Computed values

InAl5As6 (C222, No. 21)
functional: r²SCAN
remark: without LO-TO splitting
highest optical phonon frequency at Γ: 386 cm⁻¹

B1 MgSe
functional: PET-OMAD-S (machine-learned potential)
Debye temperature from elastic constants: 382.1 K

HfSnSe4 (P2/m, No. 10)
functional: HSE06+D3(BJ)
remark: doubtful
calculated minimum direct band gap: 0.857 eV

LiAgO2 (C2/m, No. 12)
functional: MACE-MPA-0 (machine-learned potential)
formation enthalpy: -0.89 eV per atom

moganite (SiO2) (C2/c), +1.5% biaxial strain in the (010) plane, other dimensions held
functional: GGA-PBEsol
remark: without LO-TO splitting
highest optical phonon frequency at Γ: 1175 cm⁻¹
experimental value: unstrained SiO2 (P42/mnm): highest zone-centre phonon = 966.2 cm⁻¹ (Raman)

AlBNP (Pmc2_1, No. 26), under biaxial strain of +1.5% in the (100) plane
functional: evGW0@r2SCAN
remark: doubtful: the pseudopotential, basis or grid may have caused an error
calculated bandgap: 1.70 eV

In3BN3P (P3m1)
functional: MACE-MPA-0 (machine-learned potential)
remark: without LO-TO splitting
highest optical phonon frequency at Γ: 741 cm⁻¹

Rb2CuBr3Cl (Amm2, No. 38), cell parameters taken from Rb2AgBr3Cl
functional: MACE-MPA-0 (machine-learned potential)
remark: without LO-TO splitting
highest optical phonon frequency at Γ: 254 cm⁻¹

Co2FeGa (P4/mmm, No. 123)
functional: TM
mean density of states in a window of roughly ±0.4 eV centred on E_F: 0.475 states/eV per atom
spin polarization around the Fermi energy: 5.04 %
largest local magnetic moment (spin contribution): 2.762 μ_B

Zn4CuGaAs (P4/mmm)
functional: r2SCAN-L
formation enthalpy: 0.05 eV per atom

RbLuRuH6 (F-43m, No. 216)
functional: r²SCAN
effective mass of electrons: 0.81 mₑ

Ga2NP (Pmc2_1, No. 26)
functional: GGA-PBEsol
formation enthalpy: -0.35 eV per atom